First-principles data

| Compound | Symmetry | Case | measured | Functional | Remark | Average volume per atom [Å³/atom] |
|---|---|---|---|---|---|---|
| tetragonal In8La2SrBa5 | No. 139 | (100) biaxial strain, ε = +2% | - | HSE03 | - | 37.5 |
| monoclinic C6N12O16 | No. 14 | - | volume 12.14 Å³/atom (298 K, diffraction) | PET-OMAD-S+D3(BJ) (machine-learned potential) | - | 12.2 |
| monoclinic In6GaAlN6P2 | No. 8 | - | - | SevenNet-0 (machine-learned potential) | - | 17.0 |
| monoclinic Al2Cu4Y3 | No. 12 | - | - | GGA-PBEsol | - | 18.6 |
| monoclinic Bi3SbO2S4 | No. 8 | at 4.5 GPa | - | GGA-PBEsol | - | 19.9 |
| monoclinic Hg2PbS3 | No. 9 | - | - | LDA | - | 25.1 |
| monoclinic Nb2PtSe6 | No. 12 | (010) biaxial strain, ε = +1.6% | - | rev-vdW-DF2 | - | 22.6 |
| monoclinic Bi4As3Se | No. 6 | - | - | OFR2 | - | 27.3 |
| orthorhombic Au8TaHf3 | No. 71 | - | - | GGA-PBEsol | - | 17.5 |
| trigonal RhCaO6Br | No. 149 | (0001) biaxial strain, ε = -2.4% | - | BLYP | - | 13.0 |
| ScV2 | P6/mmm | +3% biaxial strain in the (0001) plane | - | HSE06 | - | 16.9 |
| rhombohedral Pb4GeS4Se | No. 160 | - | - | GGA-PBEsol | - | 24.8 |
| Ta3Rh | Cmcm | - | - | GGA-PBEsol | - | 16.5 |
| cubic Cu5Lu | No. 216 | - | - | GGA-PBEsol | - | 13.5 |
| triclinic C5H16N2O10P2 | No. 2 | - | volume 8.76 Å³/atom (193 K, diffraction) | CHGNet 0.3.0+D3(BJ) (machine-learned potential) | - | 8.6 |
| LaGaH4F2 | I4/mmm | - | - | GGA-PBEsol | - | 17.1 |
| trigonal zinc sulphide (ZnS) | No. 156 | (10-10) biaxial strain, ε = +2% | unstrained ZnS (P63mc): volume 19.81 Å³/atom (diffraction) | PET-OMAD-S (machine-learned potential) | - | 19.7 |
| tetragonal Sc2Sr3O7 | No. 139 | - | - | SOGGA | - | 14.2 |
| trigonal Ga2ZnPt2 | No. 164 | - | - | HISS+SOC | - | 16.0 |
| Zr2In2C | R-3m | - | - | r2SCAN+SOC | - | 20.2 |
| ScZrBi | I4/mmm | - | - | PET-OMAD-S (machine-learned potential) | - | 23.4 |
| tetragonal Al2Mo2Ti | No. 127 | - | - | GGA-PBEsol | - | 15.2 |
| tetragonal RhRb2CsO4 | No. 119 | - | - | r²SCAN | - | 20.7 |
| Ru3CuGa4 | R-3m | at 12 GPa | - | GGA-PBEsol | - | 12.7 |
| cubic carbon diselenide (CSe2) | No. 205 | - | - | rVV10 | - | 28.9 |
| Mg8Ag6AlGa | I4/mmm | - | - | GGA-PBEsol | - | 18.0 |
| rhombohedral Pt3PdZr6Ta6 | No. 146 | - | - | GGA-PBEsol | - | 18.1 |
| hexagonal Sn3Pd2 | No. 194 | (10-10) biaxial strain, ε = -3% | - | HSE06 | - | 20.9 |
| Sb2AsTe | C2/m | - | - | CHGNet 0.3.0 (machine-learned potential) | doubtful: it relaxed to a cell whose proportions differ from the given one's by over 8% | 29.4 |
| orthorhombic Co2Nb2GeSi | No. 26 | - | - | GGA-PBEsol | - | 13.4 |
| cubic PdRb2H6 | No. 225 | (001) biaxial strain, ε = -0.5% | - | LDA+SOC | - | 15.6 |
| rhombohedral SnZr2B | No. 166 | - | - | r2SCAN+rVV10 | - | 19.3 |